## BiIn3Te6 in R3m
r2SCAN+rVV10 results
mean atomic volume: 35.1 Å³ per atom

## tetradymite-type Sb2Te2Se
r2SCAN+D4 results
mean atomic volume: 31.3 Å³ per atom
measured: volume 30.32 Å³/atom (302 K, diffraction)

## orthorhombic CoNi5Si3 in Amm2, no. 38
r2SCAN results
mean atomic volume: 10.7 Å³ per atom

## tetragonal ZnFeInO4 in P4122, no. 91
r2SCAN+U results
mean atomic volume: 11.6 Å³ per atom

## tetragonal Zr2CrAg in I4/mmm, no. 139
r2SCAN results
mean atomic volume: 20.1 Å³ per atom

## trigonal CrNb2S4 in P-3m1, no. 164
r2SCAN+rVV10 results
mean atomic volume: 17.1 Å³ per atom

## monoclinic TiSn2O4 in C2/m, no. 12
r2SCAN results
mean atomic volume: 16.2 Å³ per atom

## monoclinic Rb2BiCu3F11 in Cm, no. 8
r2SCAN+U results
mean atomic volume: 16.4 Å³ per atom

## NiCoIr2O6 in P21/m
r2SCAN+U results
mean atomic volume: 10.8 Å³ per atom

## monoclinic Ni3InP5 in P21, no. 4
r2SCAN+rVV10 results
mean atomic volume: 15.8 Å³ per atom

## orthorhombic Al2GeO5 in Pnnm, no. 58
r2SCAN+rVV10 results
mean atomic volume: 11.2 Å³ per atom

## orthorhombic FeGa2Sn in Pnma, no. 62
r2SCAN results
mean atomic volume: 16.7 Å³ per atom

## orthorhombic Gd4O5 in Iba2, no. 45
r2SCAN results
mean atomic volume: 17.8 Å³ per atom

## tetragonal LuScOsAu in P4/nmm, no. 129
r2SCAN results
mean atomic volume: 18.7 Å³ per atom

## Al2Sn2O5 in P2/c
r2SCAN+rVV10 results
mean atomic volume: 13.2 Å³ per atom

## hexagonal YNiZn4 in P-6m2, no. 187
r2SCAN results
mean atomic volume: 16.0 Å³ per atom

## rhombohedral NbO2F in R3m, no. 160
r2SCAN results
mean atomic volume: 18.5 Å³ per atom

## Ti2TaVN6 in P4mm
PBEsol results
mean atomic volume: 14.1 Å³ per atom

## orthorhombic DyZr3N2 in Amm2, no. 38
r2SCAN results
mean atomic volume: 17.0 Å³ per atom

## monoclinic LaAlZrO5 in C2/c, no. 15
r2SCAN results
mean atomic volume: 13.7 Å³ per atom

## tetragonal Zn4P2S in P42/nmc, no. 137
r2SCAN+rVV10 results
mean atomic volume: 18.3 Å³ per atom

## tetragonal ZrMoO4 in I41/amd, no. 141
r2SCAN+U results
mean atomic volume: 10.5 Å³ per atom

## tetragonal ZnSi3P2 in I-4, no. 82
LAK results
mean atomic volume: 19.8 Å³ per atom

## tetragonal ordered Hf0.5Ti0.5O2 in P-421m, no. 113
r2SCAN+U results
mean atomic volume: 11.5 Å³ per atom